Calculated properties

Calculations on RbAgMgCl4 in I4mm with HSE06 yield a calculated energy band gap of 4.03 eV. Calculations on Na2AgAsTe4 in I-4 with rev-vdW-DF2 yield a calculated energy band gap of 0.18 eV. Calculations on ZrTi<sub>2</sub>CuCd<sub>2</sub> in #139 with HISS (remark: doubtful: it relaxed to a cell whose proportions differ from the given one's by over 8%) yield a calculated energy band gap of 0.00 eV. Calculations on CsK<sub>3</sub>Au<sub>2</sub>BiSb in #6 with M06-HF yield a calculated energy band gap of 5.53 eV. Experimentally, unstrained CuSbS2 (Pnma) has a band gap of 1.5 eV. With rev-vdW-DF2+U, we obtain for chalcostibite copper antimony disulphide in #62 (biaxially strained by +2.4% in the (100) plane) a calculated energy band gap of 0.82 eV. With r2SCAN, we obtain for CoSnGe in #216 a calculated energy band gap of 0.00 eV. As measured, Cd0.5Zn0.5S0.5Se0.5 (wurtzite, P63mc) has a band gap of 2.43 eV (film, 300 K, optical transmission). With PBEsol, we obtain for CdZnSSe in Pmm2 a calculated energy band gap of 0.88 eV. Calculations on PbSnSe<sub>2</sub> in #8 with rVV10 yield a calculated energy band gap of 0.60 eV. With r2SCAN, we obtain for Pb<sub>2</sub>SiC<sub>3</sub> in #156 a calculated energy band gap of 0.00 eV. Calculations on NaKPdC<sub>2</sub> in #156 with sX-LDA yield a calculated energy band gap of 1.97 eV. Calculations on Mn<sub>5</sub>Pt in #65 with AM05 yield a calculated energy band gap of 0.00 eV. With HSE06, we obtain for barium hydride nitride in #164 a calculated energy band gap of 2.41 eV. With BEEF-vdW, we obtain for InAlAsSb in Pmm2 (+2.4% uniaxial strain along [010], other dimensions held) a calculated energy band gap of 0.00 eV. Calculations on MgCdZr<sub>2</sub>Zn<sub>2</sub> in #74 with HSE06 yield a calculated energy band gap of 0.00 eV. With HSE06, we obtain for Ca<sub>6</sub>Al<sub>2</sub>C in #12 a calculated energy band gap of 0.00 eV. With GW (G0W0@r2SCAN), we obtain for HfSn<sub>2</sub>GeO<sub>8</sub> in #35 a calculated energy band gap of 3.95 eV. Calculations on ordered In<sub>0.4</sub>Al<sub>0.6</sub>Sb in #160 with GW (G0W0@r2SCAN) yield a calculated energy band gap of 1.42 eV. Calculations on HfAuCuZn in F-43m with HSEsol yield a calculated energy band gap of 0.00 eV. In the lab, Cd0.75Hg0.25Te (alloy, F-43m) shows an optical gap of 1.15 eV (film, electrodeposited as x = 0.72, annealed at 300 C with Hg loss, optical absorption). With HSE06, we obtain for Cd3HgTe4 in R3m a calculated energy band gap of 0.91 eV. With GW (G0W0@PBE), we obtain for ordered Ge<sub>0.1</sub>Si<sub>0.9</sub> in #44 (same cell size and shape as SnSi<sub>9</sub>) a calculated energy band gap of 1.02 eV. With WC, we obtain for ScMn5 in F-43m (remark: not the ground state) a calculated energy band gap of 0.00 eV. With HSE06, we obtain for Y<sub>2</sub>PtZn in #38 a calculated energy band gap of 0.00 eV. With DD-RSH-CAM, we obtain for MgCd<sub>2</sub>WO<sub>6</sub> in #146 a calculated energy band gap of 5.08 eV. As measured, YVO4 (I41/amd) has a band gap of 3.8 eV. With LDA, we obtain for YVO4 in I41/amd a calculated energy band gap of 2.86 eV. Calculations on NbNi<sub>2</sub>Mg in #123 (same cell size and shape as NbNi<sub>2</sub>In) with HSE06 yield a calculated energy band gap of 0.00 eV. Calculations on Li<sub>2</sub>InGaO<sub>4</sub> in #82 (under 12 GPa) with B3PW91 yield a calculated energy band gap of 4.39 eV. With BEEF-vdW, we obtain for FeCu<sub>2</sub>Pt in #123 a calculated energy band gap of 0.00 eV. With HSE06, we obtain for Mg<sub>4</sub>TeO<sub>3</sub> in #186 a calculated energy band gap of 3.49 eV. Calculations on CaGeP<sub>2</sub> in #122 with DSH yield a calculated energy band gap of 1.66 eV. Calculations on TaIr4Al5 in P4/mmm with HSE06 yield a calculated energy band gap of 0.00 eV. As measured, unstrained Zr0.5Ti0.5O2 (alloy, Pbcn) has a band gap of 3.65 eV (diffuse reflectance at room temperature). With HSE06, we obtain for ordered Zr<sub>0.5</sub>Ti<sub>0.5</sub>O<sub>2</sub> in #5 (biaxially strained by +3% in the (001) plane) a calculated energy band gap of 4.38 eV. Calculations on ScPtZn<sub>2</sub> in #225 with r2SCAN yield a calculated energy band gap of 0.00 eV.